When SrPbSbBr [R3m] is calculated with HSE06 hybrid DFT, the photon energy at which the absorption coefficient reaches 10 μm⁻¹ is 2.102 eV, the reflectance R at λ = 589 nm is 32.65 %, the refractive index at 589 nm is 3.600, the extinction coefficient at 589 nm is 0.472, the refractive index at 193 nm is 0.672 and the extinction coefficient at 193 nm is 1.430. When LuHI2 [P63/mmc] is calculated with rev-vdW-DF2, the atomic volume is 25.2 Å³/atom. We ran MS0 on Al7PSb6 [I-4m2] and found that its directionally averaged hole effective mass (harmonic mean) is 0.243 m_e. When HgCaKSb [P-43m] is calculated with PET-OMat-S+D3(BJ) (machine-learned potential), the atomic volume is 30.1 Å³/atom. We ran rev-vdW-DF2 on HfSeTe [P21/m] and found that its ΔE_f is -1.07 eV per atom. We ran HSE06 hybrid DFT on WMnSr2O6 [P21/c] (remark: not the ground state) and found that its smallest first-neighbour distance of tungsten is 1.914 Å and its longest center-to-vertex distance in the W coordination polyhedron is 1.917 Å. When Co2Pt3 [Cmmm] is calculated with DFT (PBEsol), the DOS near E_F (about ±0.2 eV) is 0.944 states/eV per atom, the spin polarisation near the Fermi level is -61.91 %, the polycrystalline shear modulus in the Voigt-Reuss-Hill approximation is 93.15 GPa, the VRH-averaged elastic modulus E is 249.5 GPa, the largest local spin magnetic moment μ_spin is 1.970 Bohr magnetons and the polycrystalline Poisson's ratio ν (Hill average) is 0.339. We ran PBEsol+D3(BJ) on AgSn [R-3m] (remark: doubtful: it includes the strain energy of another functional's geometry) and found that its ΔE_f is 0.01 eV per atom. We ran MACE-MPA-0 (machine-learned potential) on HfGe2SiO8 [Cmmm] and found that its atomic volume is 9.9 Å³/atom. When W6MoTa [Cmmm] is calculated with PET-OMat-S (machine-learned potential) (remark: without LO-TO splitting), the highest optical phonon frequency at Γ is 228 cm⁻¹. We ran r2SCAN meta-GGA on IrRu3 [C2/m] and found that its ΔE_f is 0.03 eV per atom. When cinnabar-type HgSe (+3.6% [11-20]/[1-100] shear strain) is calculated with r2SCAN+D3(BJ) (remark: doubtful: two programs disagree under rev-vdW-DF2), the calculated min. direct gap is 1.065 eV. Experimentally, unstrained HgSe (F-43m) has a band gap of 0.0 eV (zero-gap material). When Ce2AsCl2I [P4mm] is calculated with PET-OMat-S (machine-learned potential), the ΔE_f is -1.65 eV per atom. We ran r2SCAN meta-GGA on SnCd2O4 [Fddd] and found that its mass per unit volume is 6.619 g/cc, its mean NN distance is 2.031 Å, its a is 6.359 Å, its b is 10.67 Å, its cell parameter along the c axis is 12.06 Å and its ⟨d_NN⟩ (Cd site, 6-fold coordination) is 2.375 Å. We ran DFT (PBEsol) on MnCuO2 [P-1] and found that its polycrystalline shear modulus in the Voigt-Reuss-Hill approximation is 40.35 GPa, its VRH-averaged elastic modulus E is 109.2 GPa, its largest local spin magnetic moment μ_spin is 3.474 Bohr magnetons, its polycrystalline Poisson's ratio ν (Hill average) is 0.353, its polycrystalline longitudinal elastic wave velocity v_l is 5.628 km s⁻¹ and its polycrystalline transverse sound velocity is 2.685 km s⁻¹. Experiment gives MnCuO2 (P-1) an ordered moment of 3.05 μB (triclinic, magnetically ordered, powder, for Mn, earlier neutron diffraction). We ran r2SCAN meta-GGA on Ta6GeSb [Pm-3] and found that its DOS near E_F (about ±0.2 eV) is 0.842 states/eV per atom. We ran mBEEF on CrVC [P-31m] and found that its calculated energy band gap is 0.00 eV. We ran r2SCAN+D3(BJ) on Pt4NbS4Se6 [P3m1] and found that its mass per unit volume is 7.934 g/cc, its mean NN distance is 2.474 Å, its a is 3.613 Å, its cell parameter along the c axis is 27.32 Å and its ⟨d_NN⟩ (Nb site, 6-fold coordination) is 2.573 Å. We ran PET-OMat-S (machine-learned potential) on PdCoSi4 [R-3m] and found that its ΔE_f is -0.34 eV per atom. When C18H12Br4 [P-1] is calculated with r2SCAN+D3(BJ), the ΔE_f is -0.03 eV per atom. We ran PET-OMAD-S (machine-learned potential) on Al6Si5 [R-3c] (pressure: 15 GPa) and found that its atomic volume is 16.4 Å³/atom. When NiPt [Pmmn] is calculated with r2SCAN meta-GGA, the total magnetic moment per atom is 0.62 μB/atom. Measurements on Ni0.5Pt0.5 (alloy, Fm-3m) find a saturation moment per atom of 0.22 μB (average moment per atom). When Al2GaScN4 [C2/m] is calculated with vdW-DF (remark: doubtful: it includes the strain energy of another functional's geometry), the ΔE_f is -1.21 eV per atom. When Mn2AlIn [P4/mmm] is calculated with DFT (PBEsol), the calculated energy band gap is 0.00 eV.